Computed values

TlInAs2O7 [P-1] was studied in DFT (r2SCAN), where its volume equals 15.6 Å³ per atom. Within DFT (r2SCAN), Rb2CeZn3F12 [R-3m] is found to have a volume of 15.3 Å³ per atom. Within r²SCAN+rVV10, C7H7BrSe [Pna2_1, #33] is found to have a volume of 11.7 Å³ per atom. Within r²SCAN+rVV10, Rb3PrNd2S6 [C2/m, #12] is found to have a volume of 29.2 Å³ per atom. Within r²SCAN+U, Cs2MgMnF6 [R3m, #160] is found to have a volume of 16.6 Å³ per atom. Tl2CaBr4 [Pbam] was studied in r²SCAN+rVV10, where its volume equals 34.0 Å³ per atom. Within DFT (r2SCAN), HfFeIrIn [F-43m, #216] is found to have a volume of 16.6 Å³ per atom. Within DFT (r2SCAN), YIr2B2 [Fddd, #70] is found to have a volume of 14.6 Å³ per atom. Experiment gives YIr2B2 (Fddd) a volume of 14.40 Å³/atom (diffraction).